{"formula": "Pb₂SSe", "sg": "No. 99", "xc": "LDA", "atomic volume [Å^3/atom]": 26.4}
{"formula": "InGaSSe", "case": "freestanding sheet, biaxial in-plane strain ε = +0.75%", "xc": "PBE", "softest optical mode frequency at q = 0 (negative if unstable) [cm-1]": 50.74}
{"formula": "Fe2Pt3", "sg": "R-3m", "case": "-1% biaxial strain in the (0001) plane", "xc": "SevenNet-0 (machine-learned potential)", "atomic volume [Å^3/atom]": 13.5}
{"formula": "NbCr₃Rh₂C", "sg": "No. 122", "xc": "PBE", "a-axis lattice constant [Å]": 8.054, "unit cell dimension c [Å]": 11.49}
{"formula": "AgTl", "sg": "P4/mmm", "xc": "LDA", "mass per unit volume [g/cc]": 12.53, "average nearest-neighbor distance ⟨dNN⟩ [Å]": 3.012, "a-axis lattice constant [Å]": 3.281, "unit cell dimension c [Å]": 3.843, "average Tl-site bond length (12 nearest neighbors) [Å]": 3.102}
{"formula": "MoWSb₂", "sg": "No. 164", "xc": "PBE", "formation enthalpy [eV atom⁻¹]": 0.45}
{"formula": "InAlP₂", "sg": "No. 156", "xc": "PBE", "Debye temperature derived from elastic moduli [K]": 371.6}
{"formula": "LaYTa₂O₈", "sg": "No. 5", "xc": "HSE06@PBE", "calculated band gap Eg [eV]": 5.96}
{"formula": "TeI₂", "sg": "No. 136", "xc": "HSE06", "calculated band gap Eg [eV]": 1.28}
{"formula": "orthorhombic tridymite (SiO₂)", "sg": "No. 20", "case": "uniaxially strained by +0.5% along [100]", "xc": "PBE0@PBE", "calculated minimum direct band gap [eV]": 8.113, "observed": "unstrained SiO2 (P42/mnm): optical gap 8.75 eV (single crystal, 290 K, optical absorption threshold)"}
{"formula": "ZrWSe₅", "sg": "No. 107", "case": "at 3 GPa", "xc": "MACE-MPA-0 (machine-learned potential)", "atomic volume [Å^3/atom]": 37.7}
{"formula": "NaCdC₁₂", "sg": "No. 191", "xc": "GFN1-xTB (tight binding)", "DOS near EF (about ±0.4 eV) [states/eV per atom]": 0.105, "Hill-averaged shear modulus GH [GPa]": 64.39, "E_VRH [GPa]": 161.4, "elastic modulus C11 [GPa]": 650.4, "elastic modulus C12 [GPa]": 180.6, "elastic modulus C13 [GPa]": 3.56}
{"formula": "WMo3N4", "sg": "P-3m1", "case": "+1% biaxial strain in the (0001) plane", "xc": "PBEsol", "calculated band gap Eg [eV]": 0.00}
{"formula": "Sn₂SiC", "sg": "No. 160", "case": "at 6 GPa", "xc": "LDA", "atomic volume [Å^3/atom]": 17.8}
{"formula": "TiVCN", "sg": "No. 160", "case": "in the TiNbCN lattice", "xc": "PBE", "DOS near EF (about ±0.2 eV) [states/eV per atom]": 0.498, "⟨vF⟩ [10⁵ m/s]": 3.699}
{"formula": "hexagonal WC", "sg": "No. 187", "xc": "PBE", "DOS near EF (about ±0.2 eV) [states/eV per atom]": 0.143}
{"formula": "TiSn₂S₆", "case": "freestanding sheet, biaxial in-plane strain ε = +1.5%", "xc": "PBE", "calculated minimum direct band gap [eV]": 0.994}
{"formula": "W₄S₅Se₃", "sg": "No. 156", "case": "(0001) plane strained biaxially by -3%", "xc": "PBE+D3(BJ)", "a-axis lattice constant [Å]": 3.102, "unit cell dimension c [Å]": 25.01, "mass per unit volume [g/cc]": 9.022, "average nearest-neighbor distance ⟨dNN⟩ [Å]": 2.423, "shortest Se–neighbor distance in the first coordination shell [Å]": 2.513, "largest Se–ligand distance in the first coordination shell [Å]": 2.514}
{"formula": "K2Ni12As7", "sg": "P-6", "xc": "PBE", "calculated Eg sampled on the k-grid (possibly larger than the full-zone gap, set to 0 when less than 0.1 eV) [eV]": 0.00}
{"formula": "2H delafossite AgInO₂", "xc": "PET-OMAD-S+D3(BJ) (machine-learned potential)", "atomic volume [Å^3/atom]": 14.4, "observed": "AgInO2 (R-3m): volume 14.63 Å³/atom (diffraction)"}
{"formula": "SiC3", "sg": "R3m", "case": "+0.75% biaxial strain in the (0001) plane", "xc": "PBE0@PBE", "calculated band gap Eg [eV]": 3.12}
{"formula": "Mg₃Ho₇Fe₂", "sg": "No. 8", "xc": "PBE", "atomic volume [Å^3/atom]": 25.1}
{"formula": "LaIn₆", "sg": "No. 125", "case": "uniaxially strained by -1.5% along [100]", "xc": "PBEsol", "DOS near EF (about ±0.4 eV) [states/eV per atom]": 0.274, "uniaxial stress (+ tensile, − compressive) [GPa]": -1.435}
{"formula": "HfZrTi₂Se₈", "sg": "No. 21", "xc": "SevenNet-0 (machine-learned potential)", "formation enthalpy [eV atom⁻¹]": -1.07}